Computed values

Tl2ThTe3 [C2/m] by HSE -> calculated minimum vertical gap between the valence and conduction bands 2.19 eV, calculated Eg^SOC 1.60 eV, calculated minimum direct band gap with spin-orbit coupling 2.04 eV
Zn2GaSn [I-42d, No. 122] by r²SCAN -> interband part of Im ε(ω) at a photon energy of 0.5 eV 34, interband part of Im ε(ω) at a photon energy of 0.75 eV 43, interband part of Im ε(ω) at a photon energy of 1 eV 39, interband part of Im ε(ω) at a photon energy of 1.25 eV 22, interband part of Im ε(ω) at a photon energy of 1.5 eV 17, interband part of Im ε(ω) at a photon energy of 2 eV 52
C30H36S4 [P-1, No. 2] by r²SCAN+rVV10 -> volume per atom 9.2 Å3/atom [measured: volume 9.75 Å³/atom (293 K, diffraction)]
SrPdIn2Ge [I4mm] by r²SCAN (remark: metallic, and in good metals electrons carry most of the heat) -> bulk/shear modulus ratio 2.28, vl 3.88 km s⁻¹, S-wave velocity VS 2.04 km s⁻¹, average sound speed v_avg 2.28 km s⁻¹, Debye temp. 237 K, minimal lattice thermal conductivity (k_min) 0.54 W/m·K